Simulation summary

* monoclinic indium zirconium telluride In2ZrTe3 (C2/m), (010) facet, 6.4 Å thin film: DFT-r2SCAN electron affinity 4.37 eV
* monoclinic GeKLaSe4 (P21), Br on the Se site (site 4 of 4), on 1 of 16 sublattice sites: MVS calculated maximum gap around the Fermi energy 1.839 eV, calculated ε(lowest unoccupied) − ε(highest occupied) 0.000 eV
* MgO (Fm-3m), Hf substituting for Mg, 1 in 27: SevenNet-0 (machine-learned potential) ΔE_sub 3.35 eV
* trigonal Nb-V-Mo compound Nb3V8Mo (P3m1), Ta on the Nb site (next to 4 Nb and 12 V), on 1 of 9 sublattice sites: DFT-PBEsol ΔE_sub -0.22 eV
* cubic Hf-Ta-Fe compound HfTaFe4 (F-43m), Zn on the Fe site, on 1 of 16 sublattice sites: DFT-HSE06 (remark: doubtful) total spin moment per cell 32.15 Bohr magnetons
* TiTa2W4 (C2/m), (001) surface, 21.3 Å film: PET-MAD-S 1.6 (machine-learned potential) E_surf 3.75 J/m²
* cubic La-Ag-Sn compound LaAg4Sn (F-43m): DFT-PBEsol electronic density of states near the Fermi level (within about 0.4 eV) 0.498 states/eV per atom, shear modulus (VRH average) 11.44 GPa, Hill Young's modulus E_H 32.89 GPa, C11 91.72 GPa, C12 86.51 GPa, C44 26.92 GPa
* monoclinic AlAsGa5Sb5 (Pm), neutral interstitial F, 24-atom supercell, referenced to the pure elements: r2SCAN+D3(BJ) (remark: doubtful: it includes the strain energy of another functional's geometry) defect formation enthalpy ΔH_f -2.37 eV
* tetragonal BiLaO2Te (I4mm), (100) facet, 4.0 Å thin film: DFT-HSE06 calculated band gap E_g 2.28 eV
* Rb2CdSnTe4 (I-42m): DFT-PBEsol average electron effective mass 0.30 m0
* monoclinic As2Ga6NP3 (Pm), neutral P-on-As antisite defect (site 2 of 2), 24-atom supercell, referenced to the pure elements: DFT-PBEsol defect formation enthalpy ΔH_f -0.27 eV
* FePd9Sn2 (P4/mmm): MVS electronic density of states near the Fermi level (within about 0.4 eV) 0.498 states/eV per atom, spin polarisation in the vicinity of the Fermi level -15.66 %, largest local magnetic moment (spin contribution) 3.560 Bohr magnetons
* RaGaAs (P3m1), (11-20) surface, 10.9 Å film: DFT-HSE06 nearest-neighbor distance averaged over all atoms 2.865 Å, slab thickness between the outermost nuclei 9.057 Å, separation of the closest pair of atoms 2.538 Å
* monoclinic Cd3HgSeTe3 (Cm), (010) facet, 9.1 Å thin film: HISS ionization energy 6.05 eV
* triclinic Al2As3In6P5 (P1), neutral In vacancy (site 2 of 6), 32 atoms/cell: DFT-PBEsol calculated maximum gap around the Fermi energy 0.494 eV, calculated ε(lowest unoccupied) − ε(highest occupied) 0.000 eV
* trigonal Pb2S2SnTe (P-3m1): PET-OMat-S (machine-learned potential) (remark: without LO-TO splitting) highest phonon wavenumber at q = 0 (without LO–TO splitting) 206 cm⁻¹
* orthorhombic W-Ru-Ir-Pt compound W2Ru4IrPt (Amm2): DFT (LDA) electronic density of states near the Fermi level (within about 0.4 eV) 0.561 states/eV per atom
* orthorhombic Mg-Sc-In compound MgSc2In (Pmmm), (110) facet, 10.3 Å thin film: SG4 electronic density of states near the Fermi level (within about 0.2 eV) 1.326 states/eV per atom
* monoclinic hafnium tungsten titanium oxide HfWTi2O8 (C2/m), neutral interstitial Li, 36 atoms/cell: DFT-HSE06 electronic density of states near the Fermi level (within about 0.4 eV) 0.103 states/eV per atom, spin polarisation in the vicinity of the Fermi level 99.32 %, total spin moment per cell 7 Bohr magnetons, largest local magnetic moment (spin contribution) 0.805 Bohr magnetons
* hexagonal Ge3LaPt6Si (P-6m2), Ni on the Pt site (11-fold site), on 1 of 18 sublattice sites: BEEF-vdW ΔE_sub 0.35 eV
* Ag2ZnSiS4 (Pc): DFT-HSE06 calculated maximum gap around the Fermi energy 2.928 eV, calculated ε(lowest unoccupied) − ε(highest occupied) 2.928 eV; vs measured: optical gap = 3.28 eV (at an unstated temperature, by diffuse reflectance spectroscopy)
* K4H3F (I4/mmm): DFT-HSE06 E_form -0.86 eV/atom
* tetragonal Fe-Co-Pt-Ni compound Fe4CoPt2Ni (P4mm), (110) facet, 9.4 Å thin film: DFT-r2SCAN electronic density of states near the Fermi level (within about 0.2 eV) 0.637 states/eV per atom, largest local magnetic moment (spin contribution) 3.412 Bohr magnetons
* trigonal iridium germanide IrGe4 (P3121), Pd on the Ge site (site 1 of 3), on 1 of 24 sublattice sites: DFT-HSE06 electronic density of states near the Fermi level (within about 0.4 eV) 0.227 states/eV per atom
* Ba2CN2Br2 (C2/m), (010) surface, 4.6 Å film: HSEsol (remark: doubtful: it includes the strain energy of another functional's geometry) E_surf 0.31 J/m²
* tetragonal Ru-Co-Cu-Al compound Ru2Co2CuAl5 (P4/mmm), (110) facet, 8.4 Å thin film: DFT-HSE06 (remark: doubtful: it includes the strain energy of another functional's geometry) E_surf 2.17 J/m²
* Cd3SSeTe (P63mc), (10-10) surface, 7.5 Å film: DFT-PBEsol calculated lowest direct band-gap energy E_dir 1.001 eV
* monoclinic magnesium manganese chloride MgMn2Cl6 (C2/m): rVV10 (remark: not the ground state) largest local magnetic moment (spin contribution) 4.489 Bohr magnetons
* Ba2Pt4InSn (P-3m1), (10-10) surface, 4.0 Å film: HSE12 E_vac − E_F 2.49 eV
* tetragonal CdPb2S2Se (I4/mmm), Al on the Pb site, on 1 of 10 sublattice sites: DFT (LDA) electronic density of states near the Fermi level (within about 0.4 eV) 0.168 states/eV per atom
* triclinic Cl2IRbSn (P-1): HLE16 (remark: doubtful) orientationally averaged effective hole mass (harmonic average) 0.581 m0
* YCuC (P42/mmc): DFT-r2SCAN volume per atom 15.8 Å³/atom